Simulation summary

At the r²SCAN level, Pd₃Cu₂₁Ag₂Au₁₀ in P4/mmm shows a volume per atom of 13.8 Å³ per atom.
At the r²SCAN level, HfPt6Ag in R-3m shows a bulk elastic modulus of 230 GPa.
According to r2SCAN, from the Fermi surface, MoRu5Al7 in P4/nmm has a mean intraband plasma frequency of 3.90 eV.
At the r²SCAN level, PdPt₅ in C2/m shows a shear elastic modulus of 59 GPa and a Young's modulus of 163 GPa.
At the r²SCAN level, Pd₅Se₄ in P4₂/m shows a density of 8.13 g/cc, a ΔE vs. competing phases of 65 meV per atom and an electronic density of states at the Fermi level N(EF) of 0.34 per eV per atom.
At the r²SCAN level, Mo10Ru15Ir14Zn21 in C2/m (no spin) shows a ΔEf of -0.20 eV per atom.
According to r²SCAN, Co₃Sn₇ in Im3̄m has a ΔEf of 0.13 eV per atom.
According to HSE06, Ho₂Hf₂O₇ pyrochlore (remark: 4f levels left out) has a calculated minimum direct band gap of 4.55 eV.
According to r2SCAN+rVV10, the (011) facet of Na₄Li₃Ba₈AgTe₈F₈ in Pmm2 has an E_surf of 0.58 J/m2.
At the r²SCAN level, Ca3AgZnAl11Te20 in P1 shows a density of 4.52 g/cc and a cohesion energy of 3.38 eV per atom.
At the a search for surface states (r2SCAN) level, TmAgS₂ in I4₁md (remark: a learned potential puts a cut that couldn't be used 0.08 J/m² lower; 4f levels left out) shows a calculated extent of unoccupied surface states into the band gap of 0.08 eV, a calculated intrusion of filled surface bands into the bulk gap of 0.00 eV and a calculated portion of the bandgap spanned by surface states of 0.08 eV.
According to r²SCAN, Ni₄TiGe₃O₁₂ in R3̄ has a volume per atom of 9.7 Å³ per atom.
At the r2SCAN+rVV10 level, Ni₂Mn₂Th₅N₉ in I4/mmm shows a maximum local moment m_max of 2.40 μB, a saturation magnetic polarisation Js of 0.00 T, an absolute DOS spin polarization at EF of 0.00 % and an energy of the lowest non-ferromagnetic order relative to the ferromagnetic state of -123 meV per magnetic atom.
According to HSE06, with the vacuum from r2SCAN, the (100) facet of Ra₂LaSbO₆ in Fm3̄m has an ionization energy I from DFT-HSE06 of 5.42 eV and an electron affinity χ calculated with HSE06 of -0.05 eV.
According to r2SCAN+rVV10, SrTh₃Sb₂ in P4/nmm has a volume per atom of 31.7 Å³ per atom.
According to PBE0, gamma-dicalcium silicate has a calculated E_gap of 6.67 eV.
At the r²SCAN level, U₄Ru₇Ge₆ in Im3̄m shows a volume per atom of 17.1 Å³ per atom.
According to r²SCAN, LaCoN in P42/mmc has a shear elastic modulus of 56 GPa and a Young's modulus of 147 GPa.
At the r2SCAN+U level, pyrochlore-type lead titanate shows a density of 7.46 g/cc, a ΔE vs. competing phases of 200 meV per atom and an electronic density of states at the Fermi level N(EF) of 0.41 per eV per atom. Measurements on PbTiO3 (P4mm) find a density of 7.9 g/cm³ (single crystal).
According to PBEsol, Sr₂NiBi in Pnma has a shear elastic modulus of 20 GPa and a Young's modulus of 51 GPa.
According to r²SCAN, Pt₂CoGa in I4/mmm has a maximum local moment m_max of 2.04 μB, a saturation magnetic polarisation Js of 0.46 T, an absolute DOS spin polarization at EF of 6 % and an energy of the lowest non-ferromagnetic order relative to the ferromagnetic state of 95 meV per magnetic atom.
At the r²SCAN level, the (100) facet of c-zirconium(IV) nitride (remark: on (100), C next to Zr, H to N and Zr) shows a ΔE‡_diss from CH₄(g) (r²SCAN) of 0.32 eV, a dissociation barrier of adsorbed CH₄ (r2SCAN) of 0.62 eV and a transition-state (TS) energy for CH₄ splitting at the r2SCAN level of 0.32 eV.
At the r²SCAN level, Na₃B₃C₂₀ in Pm3̄n shows a CB to CB+1 separation ΔE at the CBM k-point of 0.16 eV, a minimum VB1–VB2 splitting over states near the VBM of 0.00 eV, a mh* along the lightest direction of 1.41 m_0, a hole effective mass in the heaviest direction of 1.41 m_0, a magnitude of the exchange splitting of the valence band edge of 0.00 eV and a VB1–VB2 splitting at the VBM of 0.21 eV.
According to r²SCAN, BaZnSi in I4₁md has a volume per atom of 26.6 Å³ per atom. As measured, BaZnSi (P63/mmc) has a volume of 26.90 Å³/atom (diffraction).
According to r2SCAN+rVV10, GaWO₃(OH)₃ in P6₃ has a bulk elastic modulus of 58 GPa.
At the r²SCAN level, Pt₈PSe₇ in R3m shows a bulk elastic modulus of 53 GPa.
According to r²SCAN, PbBe4HfO7 in F-43m has a volume per atom of 9.4 Å³ per atom.
At the r²SCAN level, InMo₃O₆ in P6₃22 shows a net magnetic moment μ of 0.00 μ_B/atom.
At the r2SCAN+rVV10 level, Ag3TaTe2Se2 in F-43m shows a ΔEf of -0.32 eV per atom.
At the r2SCAN+rVV10 level, the (101) surface of BaGeP2 in I-42d shows an E_surf of 0.77 J/m2.
According to r²SCAN, Mg₃Ni₇B₂ in R3̄m has a net magnetic moment μ of 0.00 μ_B/atom.
According to HSE06, MgS in F-43m has a calculated E_gap of 4.57 eV.